rhombohedral perovskite LaGaO$_{3}$, +1.5% isotropic strain within the (0001) plane; PBEsol (remark: doubtful); hole effective mass (harmonic mean over directions) 1.276 m_0
tetragonal CaMnSe$_{3}$ (I4/m), +1.5% isotropic strain within the (110) plane; PBE (remark: not the ground state; doubtful: the cells may differ in a second way, such as a distortion that only some of them made, so their differences needn't come from the stated change); atomic volume 22.9 A^3/atom
zinc-blende MgO; GW (G0W0 from PBE); calculated lowest direct bandgap 5.958 eV [measured: MgO (rock-salt, Fm-3m): band gap 7.8 eV (approximate)]
tetragonal LaCuAl$_{3}$ (I4mm); revPBE; formation enthalpy -0.48 eV/atom
HfVS3Se, sheet; PBEsol; magnetic moment 0.17 μ_B/atom
Cd2HgZnS4 (P3m1), -2% uniaxial strain along [11-20]; PBEsol; atomic volume 23.4 A^3/atom
rhombohedral GeSi$_{2}$N$_{4}$ (R3m), uniaxial [1$\bar{1}$00] strain of +2.4%; HSE06@PBE; calculated lowest direct bandgap 3.630 eV
rutile GeO$_{2}$, +2% isotropic strain within the (001) plane; PBE; energy relative to the unstrained structure 6.369 meV per atom; half-trace of the in-plane stress tensor (compression negative) 5.364 GPa
layered perovskite Cs$_{3}$Sb$_{2}$Br$_{9}$, +2% [1$\bar{1}$00] uniaxial strain, lateral dimensions fixed; MACE-MPA-0+D3(BJ) (machine-learned potential); softest optical mode frequency at q = 0 (negative if unstable) 14.56 cm⁻¹
orthorhombic PtSn$_{4}$ (Ccce), -1.5% isotropic strain within the (001) plane; AM05; atomic volume 22.8 A^3/atom [measured: unstrained PtSn4 (Ccce): volume 23.39 Å³/atom (diffraction)]
orthorhombic Sr$_{2}$CaF$_{6}$ (Immm), +2.4% isotropic strain within the (001) plane; r2SCAN+D3(BJ); calculated band gap 7.55 eV
AgCuAuSn (F-43m); MACE-MPA-0 (machine-learned potential); atomic volume 18.0 A^3/atom